{"compound": "PbSn5S6", "space_group": "C2/m", "method": "PBE0", "average volume per atom [Å^3/atom]": 24.7}
{"compound": "Ag3Al5", "space_group": "P-6m2, hexagonal", "method": "BEEF-vdW", "average volume per atom [Å^3/atom]": 17.1}
{"compound": "Au2Zn3", "space_group": "P-3m1, trigonal", "method": "SOGGA", "average volume per atom [Å^3/atom]": 16.7}
{"compound": "Ca2PtP", "space_group": "Amm2, orthorhombic", "method": "DFT-PBEsol", "average volume per atom [Å^3/atom]": 22.4}
{"compound": "CsNaOsO4", "space_group": "I-4, tetragonal", "method": "DFT-PBEsol", "average volume per atom [Å^3/atom]": 23.0}
{"compound": "Ti2ZrNi", "space_group": "P4/mmm", "method": "rVV10", "average volume per atom [Å^3/atom]": 16.9}
{"compound": "Ga5N2As3", "space_group": "R3m, rhombohedral", "system": "at 9 GPa", "method": "DFT-r2SCAN", "average volume per atom [Å^3/atom]": 16.5}
{"compound": "Al", "space_group": "Cmcm, orthorhombic", "method": "optB88-vdW", "average volume per atom [Å^3/atom]": 18.0, "measured": "Al (Fm-3m): volume = 16.60 Å³/atom (diffraction)"}
{"compound": "CaO3", "space_group": "Aea2, orthorhombic", "method": "DFT-r2SCAN", "average volume per atom [Å^3/atom]": 12.1}
{"compound": "Sn5PbC4Ge2", "space_group": "P1, triclinic", "method": "DFT-r2SCAN", "average volume per atom [Å^3/atom]": 20.1}
{"compound": "PbCdSn2Te3Se", "space_group": "Pmmm, orthorhombic", "method": "DFT (LDA)", "average volume per atom [Å^3/atom]": 28.7}
{"compound": "NbFe2In", "space_group": "Fm-3m, cubic", "system": "(110)-plane biaxial strain: +2%", "method": "OFR2", "average volume per atom [Å^3/atom]": 14.2}